Computed values

Calculations on B2 ScZn [Pm-3m] with r2SCAN yield a formation energy of -0.4 eV per atom. When it is measured, the formation enthalpy is -83 kJ/mol (298 K, high-temperature direct synthesis calorimetry).

Calculations on Na2ZrBr6 [R-3] with rev-vdW-DF2 yield a formation energy of -1.5 eV per atom.